Simulation summary

| formula | symmetry | system | theory | remark | result | experiment |
|---|---|---|---|---|---|---|
| calcite-type AlBO3 | R-3c, no. 167 | start: r²SCAN | G₀W₀@r2SCAN | - | min. Eg^dir (G0W0, r2SCAN start) 9.61 eV; difference between the direct and fundamental band gaps (G0W0 from r2SCAN) 0.13 eV | - |
| Zn2TeSe | R3m | interstitial Cl | r2SCAN+rVV10 | - | ΔV on adding one Cl atom 26.3 Å³; Δμ_tot of the cell upon incorporation of a single Cl atom 1 μ_B | - |
| In1 S3 Y1 | P212121, no. 19 | - | DFT-HSE06 | - | calculated energy band gap 2.68 eV | - |
| (001)-oriented Mn2 P2 Ra1 surface | I4/mmm, no. 139 | ISPIN = 1 | DFT-r2SCAN | may be polar | surface energy γ 1.31 J/m^2 | - |
| (001)-oriented Hf3 Mg1 N4 surface | I4/mmm, no. 139 | - | DFT-r2SCAN | - | surface energy γ 1.57 J/m^2 | - |
| In1 N1 | F-43m, no. 216 | boron interstitial | DFT-r2SCAN | - | Eb of one added B atom -1.72 eV; ΔV on adding one B atom 20.9 Å³; Δμ_tot of the cell upon incorporation of a single B atom 0.00 μ_B | - |
| As1 In2 S1 | P4/mmm, no. 123 | - | DFT-r2SCAN | - | compression modulus 72 GPa | - |
| Al5 Co1 Mn1 | Cmcm, no. 63 | - | DFT-r2SCAN | - | shear modulus G 79 GPa; elastic modulus 194 GPa | - |
| Tl3Sb2Cl9 | Pnma | - | a fit to the RPA's screening (on r2SCAN's bands) | - | screening wavenumber 1.18 Å⁻¹ | - |
| N2 Nb1 Ti1 | Pmmn, no. 59 | - | DFT-r2SCAN | - | compression modulus 309 GPa | - |
| rock salt HfN | Fm-3m, no. 225 | - | DFT-r2SCAN | - | D_calc 13.86 g/cm3; energy above the convex hull of competing phases 37 meV atom⁻¹; D(EF) 0.30 per eV per atom | density 13.8 g/cm³ (NaCl type, X-ray density) |
| (311)-oriented Pd3 S4 surface | Fd-3m, no. 227 | - | RPBE | - | electron work function 5.46 eV | - |
| alpha-quartz SiO2 | - | - | DFT-HSE06 | - | calculated smallest direct gap 8.08 eV | SiO2 (P42/mnm): optical gap 8.75 eV (single crystal, 290 K, optical absorption threshold) |
| DyTiGe | P4/nmm | - | DFT-r2SCAN | - | compression modulus 93 GPa | - |
| MgAlCrS4 | Imma | - | r2SCAN+rVV10 | - | largest atom-resolved magnetic moment 2.77 μ_B; Js 0.00 T; energy of the lowest non-ferromagnetic order relative to the ferromagnetic state -7 meV per magnetic atom | - |
| Cr2 F12 Mg1 | P-1, no. 2 | - | DFT-HSE06 | - | calculated smallest direct gap 2.84 eV | - |